| Formula | Symmetry | Case | experiment | Method | Volume [Å³/atom] |
|---|---|---|---|---|---|
| Al3.75Fe0.25C3 | R-3m | random alloy | - | DFT (r2SCAN) | 11 |
| Ba6RhN | C2/m | - | - | r²SCAN+rVV10 | 44 |
| BiCuTi | Pmma | - | - | r²SCAN+rVV10 | 21 |
| TiRh$_2$Te$_3$ | P2$_1$/m | - | - | r²SCAN+rVV10 | 24 |
| ZnC$_4$N$_2$S$_4$O$_8$F$_{12}$ (Zn(TFSI)2) | P2$_1$/c | - | volume 13.41 Å³/atom (153 K, diffraction) | r²SCAN+rVV10 | 12 |
| Hf$_{0.629}$Zr$_{0.371}$S$_2$ | P$\bar{3}$m1 | chemically disordered alloy | - | r²SCAN+rVV10 | 23 |
| Pd2AuF6 | C2/m | - | - | r²SCAN+rVV10 | 15 |
| V3S5 | P1 | - | - | DFT (r2SCAN) | 17 |